Simulation summary

LaAgO2 (R-3m, rhombohedral), (11-20) facet, 7.6 Å film | PBE+D3(BJ) | theoretical smallest direct gap: 2.774 eV
SnGeBi4Te8 (Cm, monoclinic) | HSE06@PBE | theoretical smallest direct gap: 0.281 eV
Sc2InGaN4 (P2_1/m, monoclinic) | hybrid DFT (HSE06) | theoretical smallest direct gap: 2.610 eV
GeSi5 (Imm2, orthorhombic), (100) facet, 3.9 Å film, hydrogen-capped | HSE06@PBE | theoretical smallest direct gap: 2.870 eV
Rb2CaH4, thin (001)-oriented layer, about 15 Å thick | hybrid DFT (HSE06) | theoretical smallest direct gap: 4.301 eV
GeH (P-3m1) | PBE0@PBE | theoretical smallest direct gap: 2.333 eV
Ga5As4Sb (Cm), (010) surface, 6.1 Å film | HSE06@PBE | theoretical smallest direct gap: 1.160 eV
AgSbBr4 (P2/m, monoclinic), 2D sheet, 3 layers | PBE0@PBE | theoretical smallest direct gap: 3.401 eV
zinc blende CdS, (110) facet, 12.4 Å film | hybrid DFT (HSE06) | theoretical smallest direct gap: 2.566 eV; vs measured: bulk CdS (sphalerite, F-43m): band gap 2.4 eV
SnSiO4 (Cmmm, orthorhombic) | DFT (PBEsol) | theoretical smallest direct gap: 2.111 eV
In3Al2As5 (R3m), (11-20) surface, 6.3 Å film | HSE03 | theoretical smallest direct gap: 1.071 eV
Ga3P2As (Imm2, orthorhombic), (010) facet, 17.5 Å film | HSE06@PBE | theoretical smallest direct gap: 2.200 eV
BiAsSeTe2 (R3m, rhombohedral), 2D sheet, 2 layers | HSE06@PBE | theoretical smallest direct gap: 0.779 eV
BiSc2N3 (Immm, orthorhombic) | hybrid DFT (HSE06) | theoretical smallest direct gap: 1.671 eV
layered hexagonal AlN, (11-20) facet, 6.6 Å film | hybrid DFT (HSE06) | theoretical smallest direct gap: 3.082 eV; vs measured: AlN (F-43m): smallest direct gap 5.93 eV (film, spectroscopic ellipsometry)
karrooite (MgTi2O5) (Cmcm, orthorhombic) | DFT (PBE) | theoretical smallest direct gap: 2.889 eV; vs measured: band gap 3.6 eV (298 K)